First-principles data

Q: What does r2SCAN+rVV10 give for indium replacing boron (In_B) in cubic boron phosphide (1-in-27 replacement)?
A: The theoretical widest DOS gap near the Fermi level EF is 1.097 eV and the theoretical electronic gap between occupied and empty levels is 1.097 eV.
Experimentally, undoped BP (adamantine, F-43m) has a band gap of 2.0 eV (300 K).

Task: estimate the r2SCAN0 result for manganese replacing lithium (Mn_Li) in lithium niobite (space group P6₃/mmc) (1-in-8 replacement).
Answer: theoretical widest DOS gap near the Fermi level EF 2.324 eV, theoretical electronic gap between occupied and empty levels 0.000 eV, total spin moment per cell 4 μB and largest on-site spin moment 4.383 μB

Q: What does HSE12 give for a neutral Cl vacancy in a sheet of CuC4N2H4Cl2 (26-atom cell) (remark: doubtful)?
A: The theoretical widest DOS gap near the Fermi level EF is 1.479 eV.

Task: estimate the HSE06 result for a neutral missing tellurium atom (v_Te) (site 1 of 3) in ordered CdS₀.₂₅Te₀.₇₅ (space group R3m) (calculated in a cell of 32 atoms).
Answer: theoretical widest DOS gap near the Fermi level EF 1.092 eV and theoretical electronic gap between occupied and empty levels 1.092 eV

Q: What does DD-PBE0 give for Sr2AlNbO6 (space group Fm-3m)?
A: The theoretical widest DOS gap near the Fermi level EF is 4.919 eV and the theoretical electronic gap between occupied and empty levels is 4.919 eV.

Task: estimate the PBE0 result for a neutral missing yttrium atom (v_Y) (site 2 of 3) in LuY₃La₂O₉ (space group P3m1) (calculated in a cell of 45 atoms).
Answer: theoretical widest DOS gap near the Fermi level EF 5.127 eV, theoretical electronic gap between occupied and empty levels 0.319 eV, total spin moment per cell 3 μB and largest on-site spin moment 0.437 μB

Q: What does vdW-DF-cx give for Sn substituting for Ge in chalcopyrite ZnGeP2 (space group I-42d) (1 in 16)?
A: The theoretical widest DOS gap near the Fermi level EF is 1.151 eV and the theoretical electronic gap between occupied and empty levels is 1.151 eV.
Measurements on undoped ZnGeP2 (chalcopyrite, I-42d) find a band gap of 2.2 eV (298 K).

Q: What does HSE06 give for Zn3Al2Se6 (space group R3)?
A: The theoretical widest DOS gap near the Fermi level EF is 2.840 eV and the theoretical electronic gap between occupied and empty levels is 2.840 eV.

Task: estimate the HSE06 result for a neutral missing germanium atom (v_Ge) in a sheet of germanium monotelluride (calculated in a cell of 32 atoms).
Answer: theoretical widest DOS gap near the Fermi level EF 1.909 eV and theoretical electronic gap between occupied and empty levels 0.000 eV

Task: estimate the vdW-DF-C09 result for FeLa₂LiO₆ (space group R-3) (remark: not the ground state).
Answer: theoretical widest DOS gap near the Fermi level EF 0.609 eV and theoretical electronic gap between occupied and empty levels 0.609 eV

Task: estimate the evGW0@r2SCAN result for Ga substituting for Al (site 2 of 2) in BaAl4O7 (space group Pmn21) (6.25% Ga).
Answer: theoretical widest DOS gap near the Fermi level EF 7.032 eV and theoretical electronic gap between occupied and empty levels 7.032 eV

Task: estimate the HSE06 result for silver thioarsenate (space group Pmn2₁).
Answer: theoretical widest DOS gap near the Fermi level EF 1.617 eV and theoretical electronic gap between occupied and empty levels 1.617 eV

Task: estimate the DD-r2SCANH result for CuLaO₃ (space group Ama2).
Answer: theoretical widest DOS gap near the Fermi level EF 2.615 eV and theoretical electronic gap between occupied and empty levels 2.615 eV

Q: What does HSE06 give for germanium replacing phosphorus (Ge_P) in ordered InP₀.₂₅As₀.₅Sb₀.₂₅ (space group P-4m2) (1-in-4 replacement)?
A: The theoretical widest DOS gap near the Fermi level EF is 0.264 eV and the theoretical electronic gap between occupied and empty levels is 0.000 eV.

Task: estimate the mTASK result for tin replacing gallium (Sn_Ga) (site 2 of 2) in Ga₃BP₄ (space group P-4m2) (1-in-12 replacement) (remark: doubtful: the moment doesn't fit the electron count, so bands are partly filled on this k-mesh).
Answer: theoretical widest DOS gap near the Fermi level EF 1.291 eV and theoretical electronic gap between occupied and empty levels 0.000 eV

Task: estimate the PBEsol result for K2TlSbCl6 (space group R3).
Answer: theoretical widest DOS gap near the Fermi level EF 2.384 eV and theoretical electronic gap between occupied and empty levels 2.384 eV

Q: What does PBEsol give for niobium replacing lead (Nb_Pb) in galena (lead sulphide) (space group Fm-3m) (1-in-16 replacement) (remark: doubtful: the moment doesn't fit the electron count, so bands are partly filled on this k-mesh)?
A: The theoretical widest DOS gap near the Fermi level EF is 0.611 eV and the theoretical electronic gap between occupied and empty levels is 0.000 eV.
When undoped PbS (NaCl type, Fm-3m) is measured, the band gap is 0.42 eV (300 K, direct).

Task: estimate the HSE06 result for bismuth replacing selenium (Bi_Se) (next to 1 Cd, 2 Hg and 1 Zn) in Zn₃HgCd₂Se₆ (space group Cm) (1-in-18 replacement).
Answer: theoretical widest DOS gap near the Fermi level EF 0.541 eV and theoretical electronic gap between occupied and empty levels 0.000 eV

Q: What does HSE06 give for scandium replacing bismuth (Sc_Bi) in trirutile Bi₂MgO₆ (1-in-8 replacement) (remark: doubtful: the run may have ended in a false, metastable or unconverged electronic or spin state)?
A: The theoretical widest DOS gap near the Fermi level EF is 0.289 eV and the theoretical electronic gap between occupied and empty levels is 0.000 eV.
Experimentally, Bi2MgO6 (P42/mnm) has an optical gap of 1.8 eV (at an unstated temperature, on a degenerate n-type polycrystal).

Task: estimate the HSE06 result for potassium replacing cesium (K_Cs) in PbCdCs₂ (space group Cmcm) (doped with 25% potassium).
Answer: theoretical widest DOS gap near the Fermi level EF 0.519 eV and theoretical electronic gap between occupied and empty levels 0.519 eV

Task: estimate the HSE06 result for a neutral H interstitial in HfSn3O8 (space group P2) (24-atom cell).
Answer: theoretical widest DOS gap near the Fermi level EF 3.774 eV and theoretical electronic gap between occupied and empty levels 0.000 eV

Task: estimate the rVV10 result for Al₂Se₅ (space group C2/m).
Answer: theoretical widest DOS gap near the Fermi level EF 1.099 eV and theoretical electronic gap between occupied and empty levels 1.099 eV

Task: estimate the WC result for a neutral missing selenium atom (v_Se) in Zn₆S₃Se₂Te (space group C222) (calculated in a cell of 24 atoms).
Answer: theoretical widest DOS gap near the Fermi level EF 1.487 eV and theoretical electronic gap between occupied and empty levels 1.487 eV

Task: estimate the HSE06 result for neutral lithium in an interstitial position (Liᵢ) in Si₆Ge₅Sn (space group Pm) (calculated in a cell of 24 atoms).
Answer: theoretical widest DOS gap near the Fermi level EF 0.892 eV and theoretical electronic gap between occupied and empty levels 0.000 eV

Task: estimate the r2SCAN result for polar orthorhombic hafnium dioxide (space group Pca2₁).
Answer: theoretical widest DOS gap near the Fermi level EF 4.937 eV and theoretical electronic gap between occupied and empty levels 4.937 eV
Experimentally, HfO2 (phase not stated) has a band gap of 5.68 eV (approximate value).

Task: estimate the M05 result for Cs2SrMgBi2 (space group P-4m2).
Answer: theoretical widest DOS gap near the Fermi level EF 1.596 eV and theoretical electronic gap between occupied and empty levels 1.596 eV

Q: What does EV93 give for rhodium replacing titanium (Rh_Ti) in rutile titania (space group P4₂/mnm) (1-in-16 replacement)?
A: The theoretical widest DOS gap near the Fermi level EF is 1.095 eV and the theoretical electronic gap between occupied and empty levels is 0.000 eV.
In the lab, undoped TiO2 (rutile, P42/mnm) shows a band gap of 3.0 eV (bulk).

Task: estimate the SCAN+rVV10 result for gallium replacing indium (Ga_In) (site 1 of 2) in InKCl₃ (space group R3) (1-in-8 replacement).
Answer: theoretical widest DOS gap near the Fermi level EF 2.428 eV and theoretical electronic gap between occupied and empty levels 2.428 eV

Q: What does r2SCAN+rVV10 give for ordered In₀.₅Ga₀.₅Se₀.₇₅Te₀.₂₅ (space group P3m1)?
A: The theoretical widest DOS gap near the Fermi level EF is 0.741 eV and the theoretical electronic gap between occupied and empty levels is 0.741 eV.

Task: estimate the DD-PBE0 result for copper replacing calcium (Cu_Ca) in calcium tellurate (space group Pbcn) (1-in-8 replacement) (remark: doubtful).
Answer: theoretical widest DOS gap near the Fermi level EF 5.064 eV

Task: estimate the HSE06 result for Ru substituting for Ti in Cs2TlTiCl6 (space group Fm-3m) (1 in 4) (remark: doubtful).
Answer: theoretical widest DOS gap near the Fermi level EF 1.267 eV, total spin moment per cell 2 μB and largest on-site spin moment 0.902 μB

Task: estimate the HSE06+SOC result for selenium replacing iodine (Se_I) in NaICl₂ (space group P6₃/mmc) (1-in-8 replacement) (remark: doubtful).
Answer: theoretical widest DOS gap near the Fermi level EF 1.294 eV